{"compound": "Ti₂TaPt₅", "space_group": "P4/mmm", "method": "r2SCAN", "remark": "the magnetic order is undecided", "maximum on-site magnetic moment [μ_B]": 0.79, "net magnetization [T]": 0.00, "magnitude of the spin polarization at the Fermi level [%]": 0.00, "energy of the lowest non-ferromagnetic order relative to the ferromagnetic state [meV per magnetic atom]": -2}
{"compound": "CuNiCr2O8", "space_group": "P-1", "method": "HSE06", "lowering of the HSE06 energy gap when all spins are set parallel [eV]": 0.24, "HSE06 band gap in the ferromagnetic state [eV]": 2.61}
{"compound": "Zn8Se7S", "space_group": "F-43m", "system": "P on Se's site", "method": "r2SCAN, against HSE06's band edges", "donor level below the CBM [eV]": 2.25, "acceptor ionization energy [eV]": 0.26, "deepest defect level measured from the nearest band edge [eV]": 0.26}
{"compound": "14H-carborundum", "experiment": "SiC (8-layer polytype, P63mc): band gap = 2.8 eV (optical)", "method": "DD-RSH-CAM", "theoretical energy band gap [eV]": 2.9}